First-principles data

[HISS] Pt6In2N (Fm-3m): calculated band gap = 0.0 eV
[GGA-PBEsol] TmLa2O4I (P4/mmm): magnetic moment = 0.2 μB/atom
[PET-OMat-S (machine-learned potential)] RbNaMg2As2 (P4mm): volume = 28 Å³/atom
[r²SCAN] LaMg2Cu2 (I4/mmm): formation energy = -0.1 eV/atom
[r²SCAN] α-quartz SiO2 (P3221), +1% biaxial strain in the (0001) plane: strain normal to the (0001) plane = -0.211 %
[WC] B4NAs3 (Amm2): volume = 12 Å³/atom
[SevenNet-0+D3(BJ) (machine-learned potential)] α-Zn2V2O7, -0.5% uniaxial strain parallel to [001]: volume = 13 Å³/atom [expt.: unstrained Zn2V2O7 (C2/m): volume = 12.71 Å³/atom (diffraction)]
[r2SCAN+D3(BJ)-ATM] Li2HgSiS3Se (Cm): calculated band gap = 2.0 eV
[r²SCAN] CoZnSb (F-43m): density of states within about 0.2 eV of the Fermi level = 0.694 states/eV per atom, mean Fermi velocity = 5.722 10⁵ m/s, Drude plasma energy (mean over directions) = 6.166 eV, resistivity times mean free path, ρλ (mean over directions) = 7.870 10⁻¹⁶ Ω m²
[optPBE-vdW] InSn (P4/mmm), -1% uniaxial strain parallel to [100] (remark: doubtful: the k-mesh, or the interpolation on it, may be too coarse; without LO-TO splitting): highest zone-center phonon = 83 cm-1
[HSE06] SrPdH4 (Immm), +1.5% shear, axes [001] and [100]: calculated band gap = 2.3 eV
[HSE06] SrPdO3 (C2/m), +2% biaxial strain in the (010) plane, other dimensions held: calculated band gap = 3.0 eV
[r2SCAN+D3(BJ)-ATM] In3Ga2AlSb6 (Pmm2): calculated smallest direct gap = 0.421 eV
[HSE06] Rb2MgThSe4 (P2/m): calculated band gap = 2.7 eV
[PET-OMat-S (machine-learned potential)] Ti2RhNi (P4/mmm), at the lattice parameters of Sc2RhNi: lowest optical phonon at the zone centre (negative if imaginary) = 36.92 cm⁻¹
[r²SCAN] GaAl3PSb3 (Pm): density = 4.224 g/cm³, mean distance to the nearest neighbour = 2.528 Å, lattice constant a = 5.979 Å, lattice constant b = 4.234 Å, lattice constant c = 8.491 Å, β of the conventional cell = 90.07 °